Simulation summary

A Pd dopant on a Si site (PdSi) (site 2 of 3) in breyite (calcium metasilicate) [P-1] (substituted fraction x = 1/6) was studied in M05-2X, where its computed largest energy gap near the Fermi level equals 6.111 eV and its computed energy gap between occupied and unoccupied states equals 6.111 eV.
Cs2CdSnCl6 [Fm-3m] was studied in r²SCAN+D3(BJ), where its computed largest energy gap near the Fermi level equals 2.118 eV and its computed energy gap between occupied and unoccupied states equals 2.118 eV.
Within HSE06 hybrid DFT, a neutral As monovacancy (VAs) in ordered LaCd0.5Zn0.5AsO [P-4m2] (supercell size: 32 atoms) is found to have a computed largest energy gap near the Fermi level of 0.629 eV and a computed energy gap between occupied and unoccupied states of 0.000 eV.
S substituting for Se (site 2 of 2) in InAlSe2 [Cc] (1 in 16) was studied in DFT-LDA, where its computed largest energy gap near the Fermi level equals 0.647 eV and its computed energy gap between occupied and unoccupied states equals 0.647 eV.
A neutral Se monovacancy (VSe) (site 2 of 2) in ordered PbS0.4Se0.4Te0.2 [Cm] (supercell size: 30 atoms) was studied in HSEsol, where its computed largest energy gap near the Fermi level equals 0.814 eV and its computed energy gap between occupied and unoccupied states equals 0.814 eV.
barium triselenide (BaSe3) [P21212] was studied in HSE06 hybrid DFT, where its computed largest energy gap near the Fermi level equals 1.212 eV and its computed energy gap between occupied and unoccupied states equals 1.212 eV. Measurements on BaSe3 (P-421m) find a band gap of 1.6 eV (powder, optical absorption edge).
Within TPSS, a neutral Sc-on-Al antisite defect (ScAl) (site 3 of 4) in ScAl2N3 [P3m1] (supercell size: 48 atoms) is found to have a computed largest energy gap near the Fermi level of 2.987 eV and a computed energy gap between occupied and unoccupied states of 2.987 eV.
A Na dopant on a vanadium site (Na_V) in strontium orthovanadate (Sr3V2O8) [R-3m] (substituted fraction x = 1/4) was studied in DFT-LDA (remark: doubtful: the cell's symmetry or starting geometry may have kept it from a lower structure), where its computed largest energy gap near the Fermi level equals 1.217 eV and its computed energy gap between occupied and unoccupied states equals 0.000 eV. In the lab, undoped Sr3V2O8 (R-3m) shows a band gap of 3.45 eV (powder, 295 K, UV-visible diffuse reflectance).
A neutral I monovacancy (VI) in a sheet of cadmium iodide (CdI2) (supercell size: 36 atoms) was studied in r2SCAN meta-GGA, where its computed largest energy gap near the Fermi level equals 2.833 eV and its computed energy gap between occupied and unoccupied states equals 0.000 eV.
A neutral Zn monovacancy (VZn) in RbLiZnSe2 [I-4m2] (supercell size: 25 atoms) was studied in r²SCAN+D3(BJ)-ATM, where its computed largest energy gap near the Fermi level equals 2.877 eV and its computed energy gap between occupied and unoccupied states equals 0.000 eV.
Within r²SCANh, a neutral native Sn interstitial (Sn_i) in Ag2SnTe3 [Cc] (supercell size: 36 atoms) is found to have a computed largest energy gap near the Fermi level of 0.750 eV and a computed energy gap between occupied and unoccupied states of 0.750 eV. Measurements on undoped Ag2SnTe3 (phase not stated) find a band gap of 0.08 eV (electrical).
Within r2SCAN meta-GGA, a neutral Al-on-Na antisite defect (AlNa) in sodium alanate (NaAlH4) [I41/a] (supercell size: 60 atoms) is found to have a computed largest energy gap near the Fermi level of 2.700 eV and a computed energy gap between occupied and unoccupied states of 2.700 eV.
A C dopant on a S site (CS) in CdI2-type silicon disulfide (substituted fraction x = 1/48) was studied in HSE06+D3(BJ), where its computed largest energy gap near the Fermi level equals 1.683 eV and its computed energy gap between occupied and unoccupied states equals 1.683 eV.
CsLaPbF6 [P3] was studied in HSE06 hybrid DFT, where its computed largest energy gap near the Fermi level equals 6.705 eV and its computed energy gap between occupied and unoccupied states equals 6.705 eV.
Within HSE12, Ba6ZrO8 [I4/mmm] is found to have a computed largest energy gap near the Fermi level of 4.402 eV and a computed energy gap between occupied and unoccupied states of 4.402 eV.
Within HSE06 hybrid DFT, a neutral O monovacancy (VO) (site 2 of 2) in Na5NpO6 [C2/m] (supercell size: 36 atoms) (remark: doubtful) is found to have a computed largest energy gap near the Fermi level of 2.005 eV.
Within DFT (PBEsol), a Si dopant on a Ga site (SiGa) (site 3 of 7) in ordered In0.125Ga0.875P [R3m] (substituted fraction x = 1/21) is found to have a computed largest energy gap near the Fermi level of 0.658 eV and a computed energy gap between occupied and unoccupied states of 0.000 eV.
ordered Sn6Ge0.5Si0.5O8 [P3m1] was studied in r2SCAN meta-GGA, where its computed largest energy gap near the Fermi level equals 2.118 eV and its computed energy gap between occupied and unoccupied states equals 2.118 eV.
A neutral Pb monovacancy (VPb) in Pb2CdS3 [Immm] (supercell size: 30 atoms) was studied in r2SCAN meta-GGA, where its computed largest energy gap near the Fermi level equals 1.254 eV and its computed energy gap between occupied and unoccupied states equals 0.000 eV.
Within DFT (PBEsol), a neutral Cs monovacancy (VCs) in Cs2PbF6 [P-3m1] (supercell size: 27 atoms) (remark: doubtful) is found to have a computed largest energy gap near the Fermi level of 4.239 eV.
Within TM, magnesium chromate (MgCrO4) [C2/m] is found to have a computed largest energy gap near the Fermi level of 2.524 eV and a computed energy gap between occupied and unoccupied states of 2.524 eV.
Al substituting for Pd in Fr2PdF4 [P4/mmm] (1 in 4) was studied in r2SCAN meta-GGA, where its computed largest energy gap near the Fermi level equals 1.647 eV and its computed energy gap between occupied and unoccupied states equals 0.000 eV.
Within HSE06 hybrid DFT, lutetium stannate (Lu2Sn2O7) [Fd-3m] is found to have a computed largest energy gap near the Fermi level of 4.379 eV and a computed energy gap between occupied and unoccupied states of 4.379 eV.
Within r2SCAN meta-GGA, a Br dopant on an O site (Br_O) (site 4 of 4) in TiVO4 [P21/m] (substituted fraction x = 1/16) is found to have a computed largest energy gap near the Fermi level of 2.034 eV and a computed energy gap between occupied and unoccupied states of 0.360 eV.
Within WC, a neutral Cl monovacancy (VCl) (1-fold site) in Cs2InCl5 [I4mm] (supercell size: 32 atoms) is found to have a computed largest energy gap near the Fermi level of 1.793 eV and a computed energy gap between occupied and unoccupied states of 0.632 eV.
A neutral Ti-on-Ca antisite defect (TiCa) in Ca6TiO8 [Fm-3m] (supercell size: 30 atoms) was studied in revPBE0 (remark: doubtful: the cells may be in different spin or electronic states, so their differences needn't come from the stated change), where its computed largest energy gap near the Fermi level equals 1.644 eV.
Within MS-B86bl, ordered In0.625Al0.375As [Pm] is found to have a computed largest energy gap near the Fermi level of 0.630 eV and a computed energy gap between occupied and unoccupied states of 0.630 eV.
Cl substituting for S in Cs2PdS2 [Immm] (1 in 14) was studied in PBE0, where its computed largest energy gap near the Fermi level equals 2.139 eV, its computed energy gap between occupied and unoccupied states equals 2.139 eV, its net spin magnetic moment per cell equals 1 μB and its largest on-site spin moment equals 0.564 μB.
B8N3P4As [Pmm2] was studied in r²SCAN+rVV10, where its computed largest energy gap near the Fermi level equals 0.739 eV and its computed energy gap between occupied and unoccupied states equals 0.739 eV.
Within DFT-LDA, a Co dopant on a Fe site (CoFe) in LiNbFeSn [F-43m] (substituted fraction x = 1/8) is found to have a computed largest energy gap near the Fermi level of 0.609 eV and a computed energy gap between occupied and unoccupied states of 0.000 eV.
A neutral As-on-In antisite (next to 1 As and 3 Sb) in In2Al5As6Sb [Cm] (42-atom cell) was studied in B1WC, where its computed largest energy gap near the Fermi level equals 1.124 eV and its computed energy gap between occupied and unoccupied states equals 1.124 eV.
Within HSE06@PBE, a Se dopant on an I site (SeI) (next to 2 I) in SbI3Cl8 [P-1] (dopant: Se, 16.7%) (remark: doubtful) is found to have a computed largest energy gap near the Fermi level of 0.705 eV.